Computed values

Calculations on YIn2ScN4 in P3m1, trigonal ((11-20) biaxial strain, ε = +1.5%) with GGA-PBE yield a calculated direct gap E_g,dir of 0.823 eV.
With GGA-PBE, we obtain for Pd2La in P6/mmm, hexagonal ((0001) biaxial strain, ε = -1%) (remark: doubtful) an energy relative to the unstrained structure of 2.779 meV per atom.
Calculations on ordered Na0.5Li0.5Se in P3m1, trigonal (ordered P3m1 structure with 25% unlike-atom pairs) with PBE+D3(BJ) (remark: doubtful: it includes the strain energy of another functional's geometry) yield a ΔE relative to the P3m1 ordered structure (50% unlike pairs) of 1.399 meV per atom.
With WC, we obtain for InGaAsBi in Cm, monoclinic (same cell size and shape as InGaAsSb) a calculated band gap E_g of 0.00 eV.
Calculations on CuAu-I ordered In0.5Ga0.5As in P-4m2, tetragonal (at 4.5 GPa) with GGA-PBEsol yield a minimum optical phonon frequency ω_min at the Γ point (imaginary modes negative) of 47.42 cm⁻¹.
With rev-vdW-DF2, we obtain for Bi2Sc2S3 in R-3m, rhombohedral a D(E) averaged from about 0.2 eV below to about 0.2 eV above E_F of 0.792 states/eV per atom.
Calculations on NiGe in Pnma, orthorhombic (same cell size and shape as PtGe) with GGA-PBE yield a D(E) averaged from about 0.4 eV below to about 0.4 eV above E_F of 0.497 states/eV per atom.
With GGA-PBEsol, we obtain for a 2D sheet of Sc2SbAsSe3Te3 a ΔE_f of -0.71 eV atom⁻¹.
With optB86b-vdW, we obtain for Mo2BC in I-4m2, tetragonal (remark: doubtful: it includes the strain energy of another functional's geometry) a ΔE_f of 0.07 eV atom⁻¹.
With GGA-PBEsol, we obtain for InCdCuO3 in P3m1, trigonal a cell volume per atom of 12.2 Å³/atom.
With PET-OMAD-S (machine-learned potential), we obtain for HgMg2Se2S in Cmc2_1, orthorhombic a minimum optical phonon frequency ω_min at the Γ point (imaginary modes negative) of 25.82 cm⁻¹.
Calculations on MoW2NbSe8 in P-6m2, hexagonal with GFN1-xTB (tight binding) (remark: doubtful: it relaxed to a cell whose proportions differ from the given one's by over 8%) yield a minimum optical phonon frequency ω_min at the Γ point (imaginary modes negative) of 11.76 cm⁻¹.
Calculations on HfZrPbMgO6 in I-4, tetragonal with MACE-MPA-0+D3(BJ) (machine-learned potential) (remark: without LO-TO splitting) yield a highest optical phonon frequency at Γ of 805 cm⁻¹.
Calculations on MnTe in P6_3/mmc, hexagonal with LDA (VWN) yield a largest local spin magnetic moment μ_spin of 3.500 Bohr magnetons. In the lab, MnTe (P63/mmc) shows an ordered moment of 4.62 μB (for Mn, at 2 K, by neutron diffraction, on a single crystal).
With GGA-PBE, we obtain for PdAu6AgIn2 in P3m1 (at 1 GPa) a calculated band gap E_g of 0.00 eV.
With r2SCAN meta-GGA, we obtain for CdSnPbSe3 in I4mm, tetragonal (at 4 GPa) a D(E) averaged from about 0.2 eV below to about 0.2 eV above E_F of 0.058 states/eV per atom.
With DFT-LDA, we obtain for Hf5NbN6 in P-3m1 (-0.5% biaxial strain in the (0001) plane) a cell volume per atom of 11.0 Å³/atom.
With PET-OMat-S+D3(BJ) (machine-learned potential), we obtain for O3-RuNaO2 (uniaxial [0001] strain of -4.5%) a cell volume per atom of 10.5 Å³/atom. Experimentally, unstrained RuNaO2 (R-3m) has a volume of 10.84 Å³/atom (diffraction).
Calculations on FeNaO2 in C2/m, monoclinic ((001) biaxial strain, ε = -1%) with GGA-PBEsol yield a cell volume per atom of 10.2 Å³/atom. When unstrained FeNaO2 (Pna21) is measured, the volume is 13.60 Å³/atom (diffraction).
Calculations on Ge2ZnO3 in C2/m with GGA-PBEsol (remark: doubtful) yield an effective mass of electrons of 1.07 m₀.
Calculations on a sheet of In2Sb2Se3Te3 (on the lattice of Bi2Sb2Se3Te3) with GGA-PBE yield a calculated band gap E_g of 0.00 eV.
With revPBE, we obtain for Pb4CGe3 in Amm2 a D(E) averaged from about 0.2 eV below to about 0.2 eV above E_F of 0.264 states/eV per atom.
Calculations on InCaRbP2 in P-4m2, tetragonal with GGA-PBE yield a ΔE_f of -0.56 eV atom⁻¹.
With optB88-vdW, we obtain for CuSn2CdO4 in P4mm, tetragonal (at 1 GPa) a cell volume per atom of 16.2 Å³/atom.